First-principles data

With PET-OMat-S (machine-learned potential), we obtain for BaAg2Pb (R-3m) an atomic volume of 31 A^3/atom. With PET-OMat-S (machine-learned potential), we obtain for NiCuAl (F-43m) an atomic volume of 14 A^3/atom. Calculations on butter of antimony (P63) with GGA-PBEsol yield an atomic volume of 30 A^3/atom. With revPBE+D3(BJ), we obtain for H4NF (P63mc) an atomic volume of 10 A^3/atom. As measured, it has a volume of 10.17 Å³/atom (diffraction). Calculations on Sn2AsF (Pmn21) (0.5 GPa) with LDA yield an atomic volume of 23 A^3/atom. With MACE-MPA-0+D3(BJ) (machine-learned potential), we obtain for CdSn2ZnO4 (Imm2) an atomic volume of 17 A^3/atom. Calculations on W2MoO9 (P-3m1) (-1.5% uniaxial strain along [0001]) with GGA-PBEsol yield an atomic volume of 14 A^3/atom. With PET-OMat-S (machine-learned potential), we obtain for TiTaMo4 (Amm2) an atomic volume of 16 A^3/atom. With GGA-PBE, we obtain for InAl2AsP2 (Cm) an atomic volume of 24 A^3/atom. With GGA-PBEsol, we obtain for defect chalcopyrite HgGa2Se4 (I-4) an atomic volume of 25 A^3/atom. Calculations on SrAl2ZrO6 (R32) (8 GPa) with PET-OMAD-S (machine-learned potential) yield an atomic volume of 10 A^3/atom. With GGA-PBE, we obtain for ZrTe (P-6m2) (-0.75% biaxial strain in the (0001) plane) an atomic volume of 24 A^3/atom. When unstrained ZrTe (P-6m2) is measured, the volume is 23.68 Å³/atom (diffraction). With PBE+SOC, we obtain for SrInSi2 (P4/mmm) (0.5 GPa) an atomic volume of 23 A^3/atom. Calculations on AuBiTeSe (R3m) with PET-OMAD-S (machine-learned potential) yield an atomic volume of 25 A^3/atom. With SevenNet-l3i5 (machine-learned potential), we obtain for Pb2YTaS6 (C2/m) an atomic volume of 25 A^3/atom. With MACE-MPA-0+D3(BJ) (machine-learned potential), we obtain for HfSnSSe3 (P3m1) an atomic volume of 25 A^3/atom.